Calculations on MgPbP2 (I-42d) with r2SCANh yield a computed bandgap of 1.23 eV.
With HSE, we obtain for WIr4 (I4/m, no. 87) (using the WAu4 cell parameters) a computed bandgap of 0.00 eV.
With HSE12, we obtain for a 2D sheet of NbSe2Cl2 (in-plane uniaxial ε = +2%, ⊥ shortest lattice translation, other dimensions kept constant) a computed bandgap of 2.41 eV.
With HISS, we obtain for CaFeCl5 (C2/c) (remark: not the ground state) a computed bandgap of 2.84 eV.
Calculations on C10H8Br2F2N2Pd (P-1, no. 2) (pressurized to 0.5 GPa) with optPBE-vdW yield a computed bandgap of 2.01 eV.
Calculations on BeZnHg3Te5 (Pm, no. 6) (under biaxial strain of -3% in the (001) plane, other dimensions fixed) with HSE yield a computed bandgap of 0.89 eV.
With r2SCAN+rVV10, we obtain for In2ZrCl6 (R-3, no. 148) a computed bandgap of 2.82 eV.
Calculations on C2H12Ga2N2 (P2_1/c, no. 14) with DFT-LDA yield a computed bandgap of 4.50 eV.
Calculations on Hf5Mn4Cu (P4/mmm) (+2.4% uniaxial strain along [110], other dimensions held) with HSEsol yield a computed bandgap of 0.00 eV.
With GGA-PBEsol, we obtain for In3Al4AsBi6 (R3m, no. 160) a computed bandgap of 0.00 eV.
With DD-RSH-CAM, we obtain for N (C2/m) (at 2 GPa) a computed bandgap of 13.94 eV. In experiments on N2 (Pa-3), the optical gap is 8.5 eV (film, 6 K, VUV absorption).
With GGA-PBEsol, we obtain for Zr3O (P6322) (+0.5% biaxial strain in the (0001) plane) a computed bandgap of 0.00 eV.
Calculations on LiScPb2O6 (R3, no. 146) (using the LiTiPb2O6 cell parameters) with DFT-LDA yield a computed bandgap of 1.18 eV.
Calculations on Sr2GeS3 (C2/c, no. 15) with rSCAN yield a computed bandgap of 2.68 eV.
Calculations on ZrCoNi2Al4 (P4/mmm, no. 123) with LAK yield a computed bandgap of 0.00 eV.
With OFR2, we obtain for ZrPdAgTl (F-43m, no. 216) a computed bandgap of 0.00 eV.